DFT results

crystal; space group; case; functional; remark; volume [Å³ per atom]; experimental value
YFe2Ge2; I4/mmm; +2.25% biaxial strain in the (001) plane; r²SCAN; doubtful: it relaxed to a cell whose proportions differ from the given one's by over 8%; 17.2; -
tetragonal Ga₅PAs₂Sb₂; I4̄m2, No. 119; -; r²SCAN; -; 24.6; -
rhombohedral Fe₆Si; R3̄m, No. 166; no spin; optPBE-vdW; -; 10.7; -
tetragonal La₃Mg₄Tb; P4/mmm, No. 123; -; PBEsol; -; 29.0; -
tetragonal B₂PAs; I4̄2d, No. 122; +1.6% uniaxial strain along [001]; PET-MAD-S 1.6 (machine-learned potential); -; 12.7; -
orthorhombic Cu₃AsS₄; Pmc2₁, No. 26; -; PET-OMAD-S (machine-learned potential); -; 17.8; Cu3AsS4 (Pmn21): volume = 18.27 Å³/atom (diffraction)
hexagonal ZnPd₃; P6₃/mmc, No. 194; -; PET-OMat-S (machine-learned potential); -; 15.0; -
cubic Ta₃NbFe₄Co₄Ga₄; P4̄3m, No. 215; +3% biaxial strain in the (111) plane; PBEsol; -; 13.1; -
orthorhombic C₂H₆Br₅SeTa; Cmc2₁, No. 36; +1.6% biaxial strain in the (100) plane; r2SCAN+rVV10; -; 20.1; -
ε-TiO; -; -; r²SCAN; -; 10.3; TiO (Fm-3m): volume = 9.11 Å³/atom (diffraction)
Ti2Ga; Cmcm; -; PBEsol; -; 15.8; Ti2Ga (P63/mmc): volume = 16.15 Å³/atom (diffraction)
MnIr3; I4/mmm; spins parallel; PBEsol; -; 13.5; -
cubic Ru; Fm3̄m, No. 225; +1% biaxial strain in the (111) plane; PBEsol; -; 13.6; unstrained Ru (P63/mmc): volume = 13.55 Å³/atom (diffraction)
PtIr2Ge4; R-3m; -; PBEsol; -; 16.8; -
Mn2IrCo2CuAl2; P-4m2; P-4m2 order with 67% unlike pairs; SevenNet-0 (machine-learned potential); -; 12.6; -
orthorhombic MnTe₂; Cmce, No. 64; -0.8% biaxial strain in the (001) plane; LDA; -; 22.9; unstrained MnTe2 (Pa-3): volume = 27.89 Å³/atom (diffraction)
B20 CoGe; P2₁3, No. 198; -3.6% biaxial strain in the (001) plane; PBEsol; -; 11.6; -
Ga5AlAs4Sb2; P3m1; +1.2% biaxial strain in the (0001) plane; PBEsol; -; 25.2; -
monoclinic C₂₀H₈N₂S₄; P2₁, No. 4; at 1.5 GPa; rev-vdW-DF2; -; 11.0; C20H8N2S4 (P21) at ambient pressure: volume = 12.16 Å³/atom (298 K, diffraction)
TiMoAlC; P-3m1; -; PBEsol; -; 13.3; -
monoclinic C₃₄H₁₆; P2₁/c, No. 14; -0.75% biaxial strain in the (001) plane; r2SCAN+rVV10; -; 8.9; unstrained C34H16 (P21/c): volume = 9.23 Å³/atom (100 K, diffraction)
Ge2Bi2S5; Cm; -; r²SCAN; -; 25.4; -
tetragonal ZrVCu₂Ga₄; P4mm, No. 99; -; PET-OMat-S (machine-learned potential); -; 15.6; -
MoSi; P213; -; PBEsol; -; 14.2; -
ilmenite NiTiO₃; R3̄, No. 148; +2% uniaxial strain along [0001]; PBEsol; -; 9.9; unstrained NiTiO3 (R-3): volume = 10.11 Å³/atom (diffraction)
D019 Fe₃Ga; -; +2% uniaxial strain along [0001]; PBEsol; -; 11.7; unstrained Fe3Ga (Pm-3m): volume = 12.67 Å³/atom (diffraction)
orthorhombic Co₂RhNi₂Al₅; Amm2, No. 38; +1% biaxial strain in the (010) plane; PBEsol; -; 12.0; -
tetragonal CuAuLi₈; I4₁/a, No. 88; -1% biaxial strain in the (001) plane; PBEsol; -; 15.7; -
triclinic Al₃AuO₆; P1̄, No. 2; -; PBEsol; -; 10.1; -
triclinic C₁₇H₁₅NO₄; P1, No. 1; at 6 GPa; PET-OMat-S+D3(BJ) (machine-learned potential); -; 7.5; C17H15NO4 (P1) at ambient pressure: volume = 10.02 Å³/atom (293 K, diffraction)
monoclinic Ba₂Ge₂AsP₃; C2, No. 5; -1.6% uniaxial strain along [001]; r²SCAN; -; 26.5; -
monoclinic Pb₂GeO₄; P2₁/c, No. 14; -; r²SCAN; -; 16.2; -